DFT results

LAK on r2SCAN geometries run on a-In–Ga–Zn–O with cation ratio In:Ga:Zn = 1:2:1, In atom (neighbours O at 2.09, 2.14, 2.14 and 2.14 Å; nearest metal Ga at 3.13 Å; 1.73 Å from the defect) with the most spin in its sphere at an O vacancy holding one H (charge 0; as H on metal; the missing O was bonded to 1 In and 2 Ga; nearest metals In at 1.7 Å, Ga at 1.8 Å, In at 2.7 Å, Ga at 2.8 Å and Ga at 3.3 Å) (remark: a learned potential made the glass; it may ionize in a larger cell; this form is never the stable one in HSE06) finished: s-orbital spin population in the atom's PAW sphere = 0.076 electrons, α minus β p-electron population in the atom's PAW sphere = 0.058 electrons, d component of the site-projected spin magnetisation (PAW sphere) = 0.007 electrons
transition-state theory on optB88-vdW//r2SCAN+rVV10 run on clean tungsten (110) surface, reaction HfCp(NMe2)3 → C11H22HfN3* + H* (by C-H scission; HfCp(NMe2)3 = (cyclopentadienyl)tris(dimethylamido)hafnium) at a full inhibitor layer of trimethylamine (bound by NMe3 → C3H8N* + ½ H2; 3.4 per nm²), less one molecule per cell,, 1.48 nm² surface unit cell, gas-phase pressure of 10 Pa (remark: not checked against measurements; assumes that the H is carried off; with estimated vibrations) finished: log10 of the site-normalized net reaction rate in s⁻¹ at 150 °C, with competing channels neglected = -4.0, log10 of the site-normalized net reaction rate in s⁻¹ at 250 °C, with competing channels neglected = -4.6, log10 of the site-normalized net reaction rate in s⁻¹ at 350 °C, with competing channels neglected = -5.0
r2SCAN+rVV10 run on a-HfO2 slab with 6.7 surface OH per nm², bis(cyclopentadienyl)dimethylhafnium adsorbed on a full inhibitor layer of bis(dimethylamino)dimethylsilane (bound by SiMe2(NMe2)2 + H* → SiC4H12N* + C2H7N; 1.7 per nm²), less one molecule per cell,, cell footprint 1.19 nm² (remark: one patch of a glass that a learned potential made) finished: d(C_ads–H_surf), shortest = 2.25 Å, z-position of the precursor Hf relative to the top heavy atom of the undisturbed layer = -1.1 Å, total Bader charge of the adsorbed molecule = 0.00 e
HSE06 on r2SCAN geometries run on a-In–Ga–Zn–O with cation ratio In:Ga:Zn = 1:3:2, O atom (bonded to 1 In and 2 Ga at 1.85 to 2.23 Å), quenched structure 2, no defects (remark: such values missed their lab check; a learned potential made the glass) finished: ¹⁷O NMR quadrupolar coupling parameter C_Q = 5.07 MHz
r2SCAN-D4//ωB97X-D3(BJ) run on ionizing electron–Au(PF3) collision yielding PF3⁺ + Au + 2e in the gas phase (remark: not checked against measurements) finished: minimum energy thermochemically required for the reaction at 0 K = 12.17 eV
CCSD(T) with measured sublimation enthalpies run on reaction MoO2Br2(g) + 3/8 (CH3)2NNH2(g) → Mo(s) + 3/4 CO2(g) + 3/8 N2(g) + 2 HBr(g) + 1/2 H2O(g) finished: 298 K reaction enthalpy = -0.07 eV
RPBE run on L12 scandium trialuminide, substitutional Mg on the Sc site (Mg_Sc) (remark: not checked against measurements) finished: defect relaxation volume = 2.2 Å3, formation energy sensitivity to equibiaxial tensile strain in the (001) plane, ∂E_form/∂ε = -18 meV/%, strain derivative of the defect formation energy under uniaxial tension along [100] = -7 meV/%
r2SCAN run on gallium antimonide (F-43m, no. 216), H interstitial at the (111) intrinsic stacking fault, charge state +1 finished: Bader charge of H at the lowest-energy site in the fault = -0.38 e, distance between hydrogen and its closest atom at the energetically most favorable site in the fault = 1.769 Å, hydrogen Bader net charge away from the fault (bulk-like site) = -0.38 e, nearest-neighbor distance of H far from the fault = 1.768 Å
r2SCAN run on ZrIrSn (P-62c, no. 190) finished: lattice parameter a = 7.343 Å, unit-cell parameter c = 7.408 Å [measured: a = 7.321, c = 7.322 Å (single crystal, single-crystal X-ray diffraction)]
RPBE on r2SCAN geometries run on silicon (Fd-3m, no. 227), Si knock-on, PKA bonded to 4 Si, 144-atom supercell, T = 0 K, recoil about 3° off [210] and 38° from the direction to a bonded neighbor, impact parameter 1.4 Å with the Si atom 3.6 Å ahead, single trajectory at a PKA energy of 17.2 eV (remark: not checked against measurements) finished: trajectory's peak potential energy above that of the defect-free crystal = 13.29 eV
HSE06 ΔSCF on r2SCAN geometries run on amorphous InGaZnO4, O atom (neighbours Zn at 1.89 Å (which has 4 O), In at 2.14 Å (6 O), Zn at 2.20 Å (5 O), In at 2.21 Å (6 O)), defect-free, quenched sample 3 (remark: not checked against measurements; a learned potential made the glass) finished: O 1s chemical shift in binding energy, referenced to the average of all O sites in the defect-free film = -0.70 eV
LAK on r2SCAN geometries run on a-In–Ga–Zn–O with cation ratio In:Ga:Zn = 5:1:6, O atom (bonded to 1 In, 2 Ga and 1 Zn; to 2 Ga and 1 Zn without the defect; 3.98 Å from the defect) at an O vacancy holding two H (charge +2; as one H on metal and a hydroxyl; the missing O was bonded to 3 In; nearest metals In at 2.0 Å, In at 2.3 Å, In at 2.6 Å, In at 2.9 Å and In at 3.3 Å) (remark: such values missed their lab check; a learned potential made the glass) finished: ¹⁷O NMR quadrupolar coupling parameter C_Q = 4.11 MHz
r2SCAN-D4/SMD//B3LYP-D4 run on aqueous cleavage of the Si-H bond of Si(OH)-H on an edge of a ten-atom cage cut from silicon and capped with H, as on a (100) face (a cluster model of silicon) by OH⁻, with 3 extra explicit water molecules and 1 M etchant, via an associative route (remark: this method missed its lab check; the change with temperature is unreliable) finished: log10(k_Eyring/s⁻¹) per bond at 80 °C with 1 mol/L etchant = 2.3
transition-state theory on optB88-vdW//r2SCAN+rVV10 (no better than guessing on published processes) run on clean C54 TiSi2(001) versus amorphous SiO2 with 4.1 OH groups per nm², initial uptake of MoCl5 after the inhibitor trimethoxy(propyl)silane (100 Pa; a layer with a one-molecule gap in each cell wherever it stays), 10 Pa precursor partial pressure (remark: r2SCAN+rVV10 missed its lab check on sticking probabilities; first steps on ideal surfaces, not a film's selectivity; one patch of a glass that a learned potential made; the slab has a lower form; this approach missed its lab check on selectivity; uptake on SiO2 may be too low; uptake on TiSi2(001) is rough) finished: log10 of the uptake rate on TiSi2(001) over that on SiO2 at 250 °C = 2.3, log10 of the uptake rate on TiSi2(001) over that on SiO2 at 400 °C = 2.9, log10 of the uptake rate on TiSi2(001) over that on SiO2 at 550 °C = 1.0
ωB97M-V//PBE0-D3(BJ) run on gas-phase reaction [Ge(NH2)2]2 → 2 Ge(NH2)2 (remark: not checked against measurements) finished: dissociation enthalpy ΔH at 298 K = 73.8 kJ/mol, reaction free energy at 298 K and 1 bar = 19 kJ/mol, reaction free energy at 500 K and 1 bar = -20 kJ/mol, reaction free energy at 700 K and 1 bar = -58 kJ/mol
B3LYP-D4/C-PCM run on Zr-O scission by HO2⁻(aq) (no O-O scission in the anion, ZrO2 modeled as the cluster Zr(OH)3-OZr(OH)3), pathway with the entering group first bound to the metal, at 1 M etchant with 3 more explicit waters (remark: this method missed its lab check; the metal has fewer neighbors than in many solids, so may react far more easily than its film; the metal may hold too few waters; ωB97M-V's barriers on metals are below measured ones; forms with a further bridge, which can be much lower, were left out) finished: free energy difference at 25 °C between the two points that fix the ωB97M-V barrier (upper minus lower) = 50.2 kJ/mol